Computed values

When Ta3VN6 (Cmm2) is calculated with DFT (r2SCAN), the volume is 9.9 Å³ per atom.
When orthorhombic Na2LiGa3Te6 (Fdd2) is calculated with r2SCAN+rVV10, the volume is 32.1 Å³ per atom.
We ran r2SCAN+D4 on tetragonal HfSiSe (P4/nmm) and found that its volume is 18.2 Å³ per atom. Experimentally, HfSiSe (P4/nmm) has a volume of 18.27 Å³/atom (diffraction).
We ran r2SCAN+rVV10 on cubic Tl3VSe4 (I-43m) and found that its volume is 28.9 Å³ per atom.
When cubic CuTl2 (Fm-3m) is calculated with DFT (r2SCAN), the volume is 23.4 Å³ per atom.
When orthorhombic ordered Mg0.5Zn0.5O (Pna21) is calculated with DFT (r2SCAN), the volume is 11.8 Å³ per atom.
We ran DFT (r2SCAN) on trigonal La2C2I (P3121) and found that its volume is 24.1 Å³ per atom.
When orthorhombic Li2PdS2 (Immm) is calculated with r2SCAN+rVV10, the volume is 18.1 Å³ per atom.
We ran r2SCAN+rVV10 on orthorhombic CuBeF4 (Pnma) and found that its volume is 10.9 Å³ per atom.
We ran r2SCAN+rVV10 on hexagonal In3AsSe3 (P63mc) and found that its volume is 28.9 Å³ per atom.
We ran DFT (PBEsol) on orthorhombic Pt4Ge (Cmmm) and found that its volume is 15.9 Å³ per atom.
We ran DFT (r2SCAN) on trigonal K2Lu3Zn5Ge5 (P3m1) and found that its volume is 22.2 Å³ per atom.
We ran DFT-LDA on orthorhombic K2Au3Pb (Pmma) and found that its volume is 26.7 Å³ per atom.
We ran r2SCAN+rVV10 on monoclinic Cs3BP2 (C2/c) and found that its volume is 36.0 Å³ per atom. In experiments on it, the volume is 36.78 Å³/atom (diffraction).
We ran r2SCAN+rVV10 on tetragonal CsInTe2 (I-4m2) and found that its volume is 39.5 Å³ per atom. In experiments on CsInTe2 (C2/c), the volume is 42.56 Å³/atom (293 K, diffraction).
We ran r2SCAN+rVV10 on Li2TeCl6 (P-31m) and found that its volume is 23.0 Å³ per atom.
We ran DFT (PBEsol) on cubic Sc3MgZr4Pt8 (Pm-3m) and found that its volume is 17.6 Å³ per atom.
We ran r2SCAN+rVV10 on AlPS4 (I-4) and found that its volume is 22.1 Å³ per atom. Experimentally, AlPS4 (P222) has a volume of 23.99 Å³/atom (diffraction).
We ran r2SCAN+rVV10 on hexagonal RbCuTe (P63/mmc) and found that its volume is 30.2 Å³ per atom.
When orthorhombic Sr4CdGe3 (Pmm2) is calculated with DFT (r2SCAN), the volume is 30.6 Å³ per atom.
When orthorhombic GeAsSe (Pnna) is calculated with DFT (r2SCAN), the volume is 27.1 Å³ per atom. In experiments on it, the volume is 24.94 Å³/atom (diffraction).
When Hf3N4 (Fd-3m) is calculated with DFT (r2SCAN), the volume is 13.2 Å³ per atom. As measured, Hf3N4 (I-43d) has a volume of 10.75 Å³/atom (diffraction).
We ran DFT (PBEsol) on cubic Mg3HfPd4 (Im-3m) and found that its volume is 16.2 Å³ per atom.
When Sc2Zr4Ru3Pd3 (P-3m1) is calculated with DFT (r2SCAN), the volume is 17.6 Å³ per atom.
We ran DFT (PBE) on orthorhombic SnBr2Cl4 (C222) and found that its volume is 46.3 Å³ per atom.
We ran DFT (PBEsol) on YbSnAs (P4/nmm) and found that its volume is 24.9 Å³ per atom.
We ran r2SCAN+rVV10 on BaIn2Te4 (I422) and found that its volume is 37.4 Å³ per atom.
When monoclinic Ga5Te6Cl3 (Pm) is calculated with r2SCAN+rVV10, the volume is 35.2 Å³ per atom.
We ran DFT (r2SCAN) on rhombohedral Lu3(BO3)(CO3)3 (R-3c) and found that its volume is 12.4 Å³ per atom.
When trigonal Nb2CO2 (P-3m1) is calculated with r2SCAN+rVV10, the volume is 11.7 Å³ per atom.
When rhombohedral HfMoC2 (R-3m) is calculated with DFT (r2SCAN), the volume is 11.3 Å³ per atom.
When tetragonal KAgAl2Cl8 (I-4) is calculated with r2SCAN+rVV10, the volume is 24.8 Å³ per atom.